DFT results

Ti2MoB4 (Pmm2)
functional: DFT (r2SCAN)
volume: 9.5 Å³ per atom

strontium selenogallate (#66)
functional: DFT (r2SCAN)
volume: 27.2 Å³ per atom

scandium indium oxide (Sc2In4O9) (#165)
functional: DFT (r2SCAN)
volume: 12.4 Å³ per atom

defect chalcopyrite mercury thiogallate
functional: hybrid DFT (HSE06)
volume: 23.1 Å³ per atom
experimental value: volume = 22.21 Å³/atom (diffraction)

Ta9O21(PO4) (I-4)
functional: hybrid DFT (HSE06)
volume: 13.3 Å³ per atom

Li2MgSi (R-3m)
functional: DFT (r2SCAN)
volume: 16.8 Å³ per atom

Li4TiGeO6 (C2/m)
functional: DFT (r2SCAN)
volume: 8.6 Å³ per atom

Au3Cd5 intermetallic (#140)
functional: r²SCAN+rVV10
volume: 19.4 Å³ per atom
experimental value: volume = 19.25 Å³/atom (diffraction)

Li2ZnIn2 intermetallic (#83)
functional: DFT (r2SCAN)
volume: 18.6 Å³ per atom

LiRuAs (P4/nmm)
functional: DFT (PBE)
volume: 16.6 Å³ per atom

CuC4N3 (P21)
functional: r²SCAN+D4
volume: 14.1 Å³ per atom

niobium beryllium boride (NbBeB) (#71)
functional: DFT (r2SCAN)
volume: 10.1 Å³ per atom

LuMnFe2Be2 (Cmmm)
functional: DFT (r2SCAN)
volume: 13.2 Å³ per atom

calcium hexaboride (#221)
functional: DFT (r2SCAN)
volume: 10.1 Å³ per atom
experimental value: volume = 10.17 Å³/atom (diffraction)

Pt2CuGa (P4/mmm)
functional: DFT (r2SCAN)
volume: 14.0 Å³ per atom

TmCd3 intermetallic (#63)
functional: DFT (r2SCAN)
volume: 22.6 Å³ per atom
experimental value: volume = 22.60 Å³/atom (diffraction)

H4Si5 (#74)
functional: r²SCAN+rVV10
volume: 15.5 Å³ per atom

calcium zirconium nitride (CaZr2N3) (#71)
functional: DFT (r2SCAN)
volume: 12.7 Å³ per atom

rocksalt calcium sulfide (#225)
functional: DFT (r2SCAN)
volume: 23.1 Å³ per atom
experimental value: volume = 23.03 Å³/atom (diffraction)

La2IrI (P63/mmc)
functional: r²SCAN+rVV10
volume: 31.5 Å³ per atom

barium selenite (#160)
functional: DFT (r2SCAN)
volume: 16.8 Å³ per atom

KY3Zn4Te2 (R-3m)
functional: DFT (r2SCAN)
volume: 26.2 Å³ per atom

Na2SiTe4Zn (#82)
functional: r²SCAN+rVV10
volume: 31.9 Å³ per atom

La2Cd (I4/mmm)
functional: DFT (r2SCAN)
volume: 33.1 Å³ per atom

calcium scandium nickel carbide (CaSc2NiC4) (#71)
functional: DFT (r2SCAN)
volume: 12.0 Å³ per atom

potassium barium cobalt hydride (KBaCoH6) (#216)
functional: DFT (r2SCAN)
volume: 13.2 Å³ per atom

CaYTl2 intermetallic (#225)
functional: DFT (r2SCAN)
volume: 27.8 Å³ per atom

thallium lutetium sulfide (TlLuS2) (#166)
functional: DFT (r2SCAN)
volume: 25.2 Å³ per atom

AgBi5Te8 (C2/m)
functional: r²SCAN+rVV10
volume: 33.9 Å³ per atom

Ti3OsIr2Ga3 (P-62m)
functional: DFT (r2SCAN)
volume: 15.0 Å³ per atom

ScTiIr intermetallic (#62)
functional: DFT (PBE)
volume: 18.4 Å³ per atom

Pb3Se2Te (#164)
functional: r²SCAN+rVV10
volume: 30.6 Å³ per atom